1. monoclinic BaAgCrTe3 in P21/m, spins alternating (010) planes: MS1 (remark: doubtful: it includes the strain energy of another functional's geometry) energy difference ΔE relative to the ferromagnetically initialised solution 12.27 meV per Cr atom
2. trigonal ScInSi2 in P-3m1: DFT-PBEsol wavenumber of the lowest-lying optical phonon at the Brillouin zone centre (negative if imaginary) 64.11 cm^-1
3. monoclinic C6Cl4S4 in P21/c, +2.4% uniaxial strain along [001]: rVV10 computed smallest direct gap 0.992 eV
4. rhombohedral B5AlN4P2 in R3, -0.5% biaxial strain in the (0001) plane: DFT-PBEsol computed band gap 2.1 eV
5. zinc-blende SiGe, -3.6% uniaxial strain along [001]: Tersoff (force field) cell volume per atom 21 Å^3/atom
6. wolframite-type MgWO4: M06-SX computed smallest direct gap 5.675 eV [experiment: band gap = 4.06 eV (wolframite, monoclinic)]
7. hexagonal Ti3Ni13 in P-6m2: DFT-PBEsol N(E) within ~0.4 eV of EF 1.093 states/eV per atom, degree of spin polarisation around EF -19.30 %, highest spin magnetic moment among all atomic sites 0.549 Bohr magnetons
8. HfZr2VN4 in Cm, -1.5% uniaxial strain along [100]: DFT-PBEsol magnetic moment per atom 0.0 μ_B/atom
9. monoclinic CuAlSSe in Pc, P1 order with 50% unlike pairs: mBEEF (remark: doubtful: it includes the strain energy of another functional's geometry) energy relative to the ordered I212121 structure -1.228 meV atom⁻¹
10. AgCu4CoSn2 in Pmm2, +1% biaxial strain in the (010) plane: DFT-PBEsol cell volume per atom 14 Å^3/atom
11. orthorhombic Zr2WGe6 in C222: DFT-PBEsol wavenumber of the lowest-lying optical phonon at the Brillouin zone centre (negative if imaginary) 87.30 cm^-1
12. orthorhombic In2ZnN in Cmcm, -3% uniaxial strain along [100]: DFT-PBEsol cell volume per atom 16 Å^3/atom
13. rhombohedral WNb2Mo4 in R3m: DFT-HSE06 cell volume per atom 17 Å^3/atom
14. triclinic Li2HPSe4 in P1: PET-OMat-S (machine-learned potential) (remark: without LO-TO splitting) highest-frequency Γ mode without LO–TO splitting 2191 cm^-1
15. tetragonal Li4NI in P4/nmm: DFT (LDA) wavenumber of the lowest-lying optical phonon at the Brillouin zone centre (negative if imaginary) -246.5 cm^-1
16. tetragonal NaLiWO4 in I-4: DFT-PBEsol E_form -2.2 eV per atom